Simulation summary

formula	symmetry	case	measured	theory	remark	result
VWO5	Pmn21	+1.2% biaxial strain parallel to (001)	-	DFT-PBEsol	-	volume 12.7 Å³ per atom
TlNaBa2I6	P4/mmm	-	-	PET-MAD-S 1.6 (machine-learned potential)	-	formation energy -1.55 eV per atom
In2GaPAs2	Cm	-	-	DFT-PBEsol	-	lattice constant a 13.74 Å; lattice constant b 4.152 Å; lattice constant c 5.881 Å; density 5.250 g/cm³; mean distance to the nearest neighbour 2.457 Å; β of the conventional cell 115.2 °
PtNiCu2Al4	Pmmm	-	-	PET-OMat-S (machine-learned potential)	-	volume 13.4 Å³ per atom
Hf3Ti5Si8	Pmm2	at 10 GPa	-	r2SCAN+rVV10	-	density of states within about 0.4 eV of the Fermi level 0.467 states/eV per atom
ZrTi2Mo3N6	P3m1	-	-	DFT-PBE	-	formation energy -0.89 eV per atom
Pb4Nb2O9	P-3m1	under 4 GPa pressure	-	SCAN	-	calculated band gap 2.30 eV
WSiAs	P4/nmm	-	-	DFT-PBEsol	-	density 10.43 g/cm³; mean distance to the nearest neighbour 2.556 Å; lattice constant a 3.456 Å; lattice constant c 7.649 Å; mean distance from the W site to its 9 nearest neighbours 2.635 Å
In5Ga2Sb7	R3m	-	-	MACE-MPA-0 (machine-learned potential)	-	volume 34.3 Å³ per atom
Na6NI3	Fm-3m	-	-	DFT-HSE06	-	calculated band gap 1.42 eV
AlB2N3	Cmc21	-	-	HSE06+D3(BJ)	-	calculated smallest direct gap 5.779 eV
Ti2CN	P4/mmm	under 6 GPa pressure	-	DFT-PBE	-	density of states within about 0.2 eV of the Fermi level 0.302 states/eV per atom; mean Fermi velocity 6.183 10⁵ m/s
sulvanite-type copper tantalum selenide	P-43m	under uniaxial strain of -1% in the [111] direction	-	DFT-PBE	-	energy relative to the unstrained cell 0.414 meV/atom
Na5YSe2S2	P21	-	-	DFT-PBEsol	-	mean distance from the Y site to its 4 nearest neighbours 2.641 Å
CsCl-type YMg	-	-	-	PET-MAD-S 1.6 (machine-learned potential)	without LO-TO splitting	highest zone-center phonon frequency 228 cm⁻¹
niobium stannide (Nb3Sn)	Pm-3m	under 1.5 GPa pressure	-	DFT-r2SCAN	-	density of states within about 0.2 eV of the Fermi level 0.940 states/eV per atom; mean Fermi velocity 3.075 10⁵ m/s
Fe2IrAl	P4/mmm	-	-	DFT-PBE	-	density of states within about 0.2 eV of the Fermi level 0.813 states/eV per atom; mean Fermi velocity 2.608 10⁵ m/s; spin polarisation near the Fermi level 38.66 %; largest spin moment on one atom 2.131 μB
MgSn2O3	P3m1	-	-	DFT-PBEsol	-	density 5.499 g/cm³; mean distance to the nearest neighbour 2.116 Å; lattice constant a 3.285 Å; lattice constant c 10.01 Å; mean distance from the Sn site to its 4 nearest neighbours 2.315 Å
cubic strontium titanium oxide	-	-	-	revPBE	doubtful: it includes the strain energy of another functional's geometry	energy relative to the P4mm structure 2.99 meV/atom
HfZrO4	I41/a	-1% uniaxial strain along [001]	-	DFT-PBE	-	mean transverse strain 0.100 %
Zn2STe	P3m1	-2.25% biaxial strain parallel to (11-20)	-	DFT-PBEsol	-	lattice constant a 3.992 Å; lattice constant c 6.496 Å; density 5.269 g/cm³; mean distance to the nearest neighbour 2.374 Å; shortest distance from Zn to its first shell of neighbours 2.290 Å; longest distance from Zn to its first shell of neighbours 2.595 Å
Ta5FeBi3	P63/mcm	-	-	DFT-PBE	-	lattice constant a 8.635 Å; lattice constant c 5.555 Å
alpha′-Ag3In	-	under 20 GPa pressure	Ag3In (Pm-3m) at ambient pressure: a = 4.144 Å (diffraction)	DFT-PBEsol	-	lattice constant a 3.961 Å; density 11.72 g/cm³; mean distance to the nearest neighbour 2.801 Å; shortest distance from Ag to its first shell of neighbours 2.801 Å; longest distance from Ag to its first shell of neighbours 2.801 Å; change in volume -12.44 %
Mg4SeTe3	P-4m2	-	-	DFT-r2SCAN	-	hole mass (harmonic mean over directions) 0.521 m_e
Zn3InAlO6	R3m	-1% biaxial strain parallel to (0001)	-	DFT-PBE	-	lattice constant a 3.262 Å; lattice constant c 42.24 Å; density 5.554 g/cm³; mean distance to the nearest neighbour 1.975 Å; shortest distance from O to its first shell of neighbours 1.883 Å; longest distance from O to its first shell of neighbours 2.197 Å
Cs2TiBrI5	I4mm	-	-	PET-OMAD-S (machine-learned potential)	-	bulk modulus 12 GPa
carborundum (SiC)	P3m1	-	-	GFN1-xTB (tight binding)	-	density of states within about 0.2 eV of the Fermi level 0.246 states/eV per atom
PbSi5	P3m1	-	-	DFT (LDA)	doubtful: it includes the strain energy of another functional's geometry	formation energy 0.22 eV per atom
GeSi2	P-3m1	-	-	DFT-PBEsol	-	lattice constant a 3.895 Å; lattice constant c 9.522 Å; density 3.419 g/cm³; mean distance to the nearest neighbour 2.363 Å; shortest distance from Si to its first shell of neighbours 2.350 Å; longest distance from Si to its first shell of neighbours 2.388 Å
monoclinic CuMnO2	-	under uniaxial strain of +0.75% in the [010] direction	CuMnO2 (C2/m): a = 5.592, b = 2.883, c = 5.892 Å (on the paper's own axes); unstrained CuMnO2 (crednerite, C2/m): density 5.49 g/cm³ (calculated from cell)	DFT-PBEsol	-	lattice constant a 5.512 Å; lattice constant b 2.897 Å; lattice constant c 5.835 Å; density 5.522 g/cm³; mean distance to the nearest neighbour 1.848 Å; shortest distance from O to its first shell of neighbours 1.820 Å
CsRbSnF6	P3m1	+1% biaxial strain in the (10-10) plane	-	GLLB-SC	-	hole mass (harmonic mean over directions) 2.194 m_e
PdCu7In4	P-3m1	under uniaxial strain of -0.5% in the [11-20] direction	-	DFT-PBEsol	-	mean transverse strain 0.235 %